First-principles data

| formula | symmetry | system | functional | result | measured |
|---|---|---|---|---|---|
| ilmenite-type ZnSnO3 | R-3 | +1.5% biaxial strain in the (0001) plane | PBEsol | lowest optical phonon at the zone centre (negative if imaginary) 107.2 cm⁻¹; mean electronic relative permittivity 4.987; long-wavelength refractive index (mean over directions) 2.233; birefringence (extraordinary less ordinary index) -0.083 | - |
| trirutile-type MgTa2O6 | - | +1.6% uniaxial strain along [110], other dimensions held | HSE06 | calculated band gap 4.40 eV | MgTa2O6 (P42/mnm): optical gap = 4.28 eV (at an unstated temperature, from the absorption edge in transmission, on a single crystal) |
| Ti4Pd | I4/mmm | - | PBEsol | resistivity times mean free path, ρλ (along c) 14.04 10⁻¹⁶ Ω m² | - |
| AlSi5Mo2Ru4 | I4/mmm | - | PET-OMAD-S (machine-learned potential) | energy of formation -0.58 eV/atom | - |